Simulation summary

PET-OMAD-S (machine-learned potential) gives ordered CsBr0.5Cl0.5 [#225] a G_Hill of 8.85 GPa, a Hill-averaged Young's modulus of 22.52 GPa, a Γ-point frequency of the computational cell's topmost phonon branch of 93.26 1/cm, a formation energy referenced to the Pm-3m phases of CsBr and CsCl of 7.354 meV/atom, a Poisson's ratio (Hill) of 0.273 and an isotropic aggregate V_P of 2.536 km s⁻¹.
Stillinger-Weber (force field) gives HgZn2SeTe2 [#156] a G_Hill of 19.39 GPa, a Hill-averaged Young's modulus of 51.96 GPa, a C11 of 77.90 GPa, a C12 of 40.62 GPa, a C13 of 40.21 GPa and a C33 of 90.86 GPa.
DFT-PBE predicts that ZnAlInSe4 [#82] has a G_Hill of 19.89 GPa, a Hill-averaged Young's modulus of 49.85 GPa, a C11 of 50.43 GPa, a C12 of 28.79 GPa, a C13 of 23.35 GPa and a C33 of 51.22 GPa.
PET-MAD-S 1.6 (machine-learned potential) predicts that In4AlGaAs6 [#21] has a G_Hill of 29.97 GPa, a Hill-averaged Young's modulus of 76.81 GPa, a Γ-point frequency of the computational cell's topmost phonon branch of 325.5 1/cm and a formation energy referenced to the I-4m2 phases of In2GaAs3 and In2AlAs3 of 0.970 meV/atom.
MACE-MPA-0 (machine-learned potential) gives CrFeAs [P4/nmm] a G_Hill of 51.49 GPa, a Hill-averaged Young's modulus of 138.1 GPa, a C11 of 184.9 GPa, a C12 of 116.4 GPa, a C13 of 124.7 GPa and a C33 of 200.7 GPa.
DFT-PBEsol predicts that ordered In0.8Ga0.2Sb [#44] has a G_Hill of 22.46 GPa, a Hill-averaged Young's modulus of 57.84 GPa, a Poisson's ratio (Hill) of 0.288, a Vickers hardness (empirical model) of 3.391 GPa, an isotropic aggregate V_P of 3.631 km s⁻¹ and a polycrystalline transverse sound velocity of 1.983 km s⁻¹.
PBE+D3(BJ) predicts that PtAsBr [#156] has a G_Hill of 18.18 GPa, a Hill-averaged Young's modulus of 46.98 GPa, a C11 of 104.2 GPa, a C12 of 39.43 GPa, a C13 of 27.28 GPa and a C33 of 28.23 GPa.
DFT-r2SCAN gives NaLiTaNbO6 [R3] a G_Hill of 68.40 GPa, a Hill-averaged Young's modulus of 172.4 GPa, a C11 of 215.8 GPa, a C12 of 59.60 GPa, a C13 of 73.84 GPa and a C33 of 233.5 GPa.
PET-OMat-S (machine-learned potential) gives TiWGe [#189] a G_Hill of 71.39 GPa, a Hill-averaged Young's modulus of 189.8 GPa, a C11 of 295.0 GPa, a C12 of 159.2 GPa, a C13 of 141.0 GPa and a C33 of 220.4 GPa.
MACE-MPA-0 (machine-learned potential) gives CdZn6O7 [#12] a G_Hill of 55.45 GPa and a Hill-averaged Young's modulus of 149.1 GPa.
DFT-PBE gives ordered Si0.125Ge0.875 [#215] a G_Hill of 47.16 GPa, a Hill-averaged Young's modulus of 112.9 GPa, an alloy formation energy referenced to the Fd-3m phases of silicon and germanium of 9.571 meV/atom, a Poisson's ratio (Hill) of 0.197, a Vickers hardness (empirical model) of 7.121 GPa and an isotropic aggregate V_P of 5.138 km s⁻¹.
PET-OMAD-S (machine-learned potential) predicts that ordered Al0.25Ga0.75As [#221] has a G_Hill of 25.24 GPa, a Hill-averaged Young's modulus of 68.14 GPa and a formation energy referenced to the Fm-3m phases of AlAs and GaAs of 1.624 meV/atom.
SevenNet-l3i5 (machine-learned potential) predicts that ScIn2AlO6 [#146] has a G_Hill of 76.78 GPa, a Hill-averaged Young's modulus of 199.4 GPa, a C11 of 297.8 GPa, a C12 of 138.6 GPa, a C13 of 101.2 GPa and a C33 of 231.2 GPa.
When Ir (Fm-3m) is measured, the shear modulus is 209.6 GPa (polycrystal, 293 K), the Young's modulus is 528 GPa, the C11 is 580 GPa (single crystal, 300 K), the C12 is 242 GPa (single crystal, 300 K), the C44 is 256 GPa (single crystal, 300 K) and the Poisson's ratio is 0.26 (fcc, 298 K, annealed). SevenNet-l3i5 (machine-learned potential) predicts that fcc Ir [Fm-3m] has a G_Hill of 122.7 GPa, a Hill-averaged Young's modulus of 329.9 GPa, a C11 of 461.6 GPa, a C12 of 300.5 GPa, a C44 of 162.6 GPa and a Poisson's ratio (Hill) of 0.345.
DFT-PBEsol predicts that Mg4SnSiO8 [F-43m] has a G_Hill of 81.34 GPa, a Hill-averaged Young's modulus of 208.7 GPa, a Γ-point frequency of the computational cell's topmost phonon branch of 777.9 1/cm and a formation energy referenced to the Fd-3m phases of Mg2SiO4 and Mg2SnO4 of 30.84 meV/atom.
DFT-PBEsol gives ordered Sn0.5Ge0.5O2 [#65] a G_Hill of 105.4 GPa and a Hill-averaged Young's modulus of 271.0 GPa.
MACE-MPA-0 (machine-learned potential) predicts that CuAl5O8 [#53] has a G_Hill of 87.90 GPa, a Hill-averaged Young's modulus of 230.8 GPa and a Γ-point frequency of the computational cell's topmost phonon branch of 736.9 1/cm.
PET-OMat-S (machine-learned potential) gives TaNbAs2SbP [#8] a G_Hill of 73.65 GPa, a Hill-averaged Young's modulus of 181.2 GPa, a Γ-point frequency of the computational cell's topmost phonon branch of 301.9 1/cm and a formation energy referenced to the Cm phases of TaNbAs2P2 and TaNbAs2Sb2 of 14.17 meV/atom.
PET-OMAD-S (machine-learned potential) gives HgZnSnSeS3 [#1] a G_Hill of 17.29 GPa, a Hill-averaged Young's modulus of 43.70 GPa, a Γ-point frequency of the computational cell's topmost phonon branch of 333.6 1/cm, a formation energy referenced to the I-4 phases of HgZnSnS4 and HgZnSnSe4 of 1.398 meV/atom, a Poisson's ratio (Hill) of 0.264 and an isotropic aggregate V_P of 3.153 km s⁻¹.
SevenNet-l3i5 (machine-learned potential) gives Ga3Nb3N8 [#174] a G_Hill of 29.03 GPa, a Hill-averaged Young's modulus of 81.10 GPa, a C11 of 156.4 GPa, a C12 of 115.5 GPa, a C13 of 105.7 GPa and a C33 of 225.9 GPa.
MACE-MPA-0 (machine-learned potential) predicts that ThAl3 [P63/mmc] has a G_Hill of 42.35 GPa, a Hill-averaged Young's modulus of 111.1 GPa, a C11 of 135.5 GPa, a C12 of 75.74 GPa, a C13 of 75.40 GPa and a C33 of 163.9 GPa.
PET-OMAD-S (machine-learned potential) gives VGe2Sb [#160] a G_Hill of 25.19 GPa, a Hill-averaged Young's modulus of 68.20 GPa, a C11 of 110.2 GPa, a C12 of 52.37 GPa, a C13 of 68.19 GPa and a C33 of 102.9 GPa.
DFT-PBE gives tetragonal TlInTe2 [#140] a G_Hill of 10.64 GPa, a Hill-averaged Young's modulus of 26.97 GPa, a C11 of 28.43 GPa, a C12 of 13.86 GPa, a C13 of 10.61 GPa and a C33 of 50.22 GPa.
DFT-PBE gives delafossite AgInO2 [R-3m] a G_Hill of 31.09 GPa, a Hill-averaged Young's modulus of 85.13 GPa, a C11 of 156.0 GPa, a C12 of 63.95 GPa, a C13 of 73.69 GPa and a C33 of 277.4 GPa.
PET-OMat-S (machine-learned potential) predicts that EuAl3Ga [#107] has a G_Hill of 32.52 GPa, a Hill-averaged Young's modulus of 82.90 GPa, a Γ-point frequency of the computational cell's topmost phonon branch of 352.5 1/cm and a formation energy referenced to the I4/mmm phases of EuGa4 and EuAl4 of -33.20 meV/atom.
rigid-ion Morse (force field) gives BaSrZr2O6 [I-42m] a G_Hill of 97.78 GPa, a Hill-averaged Young's modulus of 243.2 GPa, a C11 of 252.6 GPa, a C12 of 99.50 GPa, a C13 of 87.89 GPa and a C33 of 387.4 GPa.
MACE-MPA-0 (machine-learned potential) predicts that Al6AsPN4 [Cm] has a G_Hill of 59.05 GPa, a Hill-averaged Young's modulus of 155.7 GPa, a Γ-point frequency of the computational cell's topmost phonon branch of 625.6 1/cm, a formation energy referenced to the Cmc21 phases of Al3PN2 and Al3AsN2 of 5.414 meV/atom, a Poisson's ratio (Hill) of 0.318 and an isotropic aggregate V_P of 8.187 km s⁻¹.
LDA+U predicts that Sr2ZrTiO6 [Fm-3m] has a G_Hill of 106.8 GPa, a Hill-averaged Young's modulus of 269.3 GPa, a Poisson's ratio (Hill) of 0.261, an isotropic aggregate V_P of 7.810 km s⁻¹, a polycrystalline transverse sound velocity of 4.444 km s⁻¹ and a Debye temperature from elastic wave velocities of 632.0 K.
Experimentally, HgSe (F-43m) has a shear modulus of 14.8 GPa (isotropic average of measured elastic constants), a C11 of 69 GPa (0 K, 10 MHz ultrasonic pulse-echo), a C12 of 51.9 GPa, a C44 of 22 GPa (cubic) and a Poisson's ratio of 0.361 (isotropic average of measured elastic constants). PET-OMAD-S (machine-learned potential) gives tiemannite (HgSe) a G_Hill of 14.04 GPa, a Hill-averaged Young's modulus of 38.47 GPa, a C11 of 58.87 GPa, a C12 of 44.70 GPa, a C44 of 22.13 GPa and a Poisson's ratio (Hill) of 0.370.
DFT-PBEsol predicts that Ga2Al2AsSb3 [#6] has a G_Hill of 31.66 GPa, a Hill-averaged Young's modulus of 80.11 GPa, a Poisson's ratio (Hill) of 0.265 and a Vickers hardness (empirical model) of 4.780 GPa.
PET-MAD-S 1.6 (machine-learned potential) gives L10 PdAu a G_Hill of 37.92 GPa, a Hill-averaged Young's modulus of 104.4 GPa and an alloy formation energy referenced to the Fm-3m phases of gold and palladium of -78.77 meV/atom.
PET-MAD-S 1.6 (machine-learned potential) predicts that Tl3NSeS2 [#8] (remark: doubtful: it relaxed to a cell whose proportions differ from the given one's by over 8%) has a G_Hill of 6.99 GPa, a Hill-averaged Young's modulus of 19.03 GPa, a Γ-point frequency of the computational cell's topmost phonon branch of 659.4 1/cm, a formation energy referenced to the R3m phases of Tl3NSe3 and Tl3NS3 of -2.866 meV/atom, a Poisson's ratio (Hill) of 0.361 and an isotropic aggregate V_P of 2.087 km s⁻¹.